DFT results

Calculations on tetragonal Cu3Ni4Zn in I4/mmm (under biaxial strain of -0.8% in the (100) plane) with DFT-r2SCAN yield a V/N of 11.0 Å3/atom.
Calculations on trigonal AsGa5InSb5 in P3m1 with DFT-PBEsol yield a V/N of 28.5 Å3/atom.
Calculations on epsilon-NNi3 (+0.5% uniaxial strain parallel to [1-100]) with DFT-HSE06 yield a V/N of 9.6 Å3/atom.
With DFT-PBEsol, we obtain for tetragonal In5P4Sb in I-4m2 (-0.75% uniaxial strain parallel to [001]) a V/N of 27.0 Å3/atom.
With HSE06+D3, we obtain for hexagonal Xe in P6_3/mmc a V/N of 72.0 Å3/atom.
With DFT-PBEsol, we obtain for tetragonal CuIn3Lu4 in P4/mmm (under biaxial strain of +2.4% in the (001) plane) a V/N of 22.9 Å3/atom.
With rVV10, we obtain for triclinic C12H12N2Te2 in P-1 (P = 2 GPa) a V/N of 10.1 Å3/atom. Experimentally, C12H12N2Te2 (P-1) at ambient pressure has a volume of 11.63 Å³/atom (93 K, diffraction).
Calculations on orthorhombic AlAsGaP in Pmm2 with SCAN yield a V/N of 21.6 Å3/atom.
Calculations on tetragonal S4SeSn5 in I4/m with DFT-PBEsol yield a V/N of 24.3 Å3/atom.
With PET-OMat-S (machine-learned potential), we obtain for trigonal Co2Mo3NiSi3 in P3m1 (-1% uniaxial strain parallel to [1-100]) a V/N of 14.4 Å3/atom.
Calculations on CSnTi2 MAX phase in P6_3/mmc with PET-OMat-S (machine-learned potential) yield a V/N of 15.1 Å3/atom.
With PET-OMAD-S (machine-learned potential), we obtain for tetragonal Cd2SSn2Te3 in P4/mmm a V/N of 27.0 Å3/atom.
With DFT-r2SCAN, we obtain for tetragonal Mo3TaV2 in I4/mmm a V/N of 15.1 Å3/atom.
With DFT-r2SCAN, we obtain for tetragonal AgPt6Sc in P4/mmm a V/N of 15.7 Å3/atom.
With DFT-r2SCAN, we obtain for YRu3AlSn in P6/mmm a V/N of 18.1 Å3/atom.
With DFT-PBEsol, we obtain for trigonal BePbSe3Zn in P3m1 a V/N of 24.3 Å3/atom.
With rev-vdW-DF2, we obtain for orthorhombic Te5Zr in Cmcm a V/N of 33.6 Å3/atom.
Calculations on orthorhombic Ga2Gd9Zn in Cmmm with PBEsol+U yield a V/N of 27.2 Å3/atom.
Calculations on monoclinic AuCuPd4Sn4 in Pm with PET-OMat-S (machine-learned potential) yield a V/N of 19.6 Å3/atom.
With PET-OMat-S (machine-learned potential), we obtain for trigonal IrMoO6Ru in P3m1 (under biaxial strain of -1.2% in the (0001) plane) a V/N of 9.8 Å3/atom.
With PET-MAD-S 1.6 (machine-learned potential), we obtain for IrCuZnGa in I-4m2 a V/N of 13.3 Å3/atom.
Calculations on trigonal Ag5AuSn6 in P-3m1 with PET-OMat-S (machine-learned potential) yield a V/N of 24.2 Å3/atom.
With MACE-MPA-0 (machine-learned potential), we obtain for La2Zn3Hg5 in C2 a V/N of 24.1 Å3/atom.
Calculations on In4Ga3P3As4 in R3m (at 6 GPa) with PET-OMat-S (machine-learned potential) yield a V/N of 23.6 Å3/atom.
Calculations on tetragonal Cu2MnPt in P4/mmm with SevenNet-0 (machine-learned potential) yield a V/N of 13.4 Å3/atom.
Calculations on trigonal CTi2 in P-3m1 with r2SCAN+rVV10 yield a V/N of 13.2 Å3/atom.
With WC, we obtain for CrB-type YSi in Cmcm a V/N of 21.1 Å3/atom.
With DFT-PBEsol, we obtain for orthorhombic CdPbS3Sn in Imm2 a V/N of 23.1 Å3/atom.
Calculations on cubic Ge3U in Pm-3m with HISS yield a V/N of 17.8 Å3/atom. In experiments on Ge3U (Pm-3m), the volume is 18.60 Å³/atom (diffraction).
With DFT-PBEsol, we obtain for La5As4Sb in I4/mmm a V/N of 29.5 Å3/atom.
With DFT-PBEsol, we obtain for trigonal Mn4NbW in P-3m1 (under biaxial strain of +3% in the (0001) plane) a V/N of 12.8 Å3/atom.
With DFT-PBEsol, we obtain for Rh4NiFe5 in P3m1 a V/N of 12.3 Å3/atom.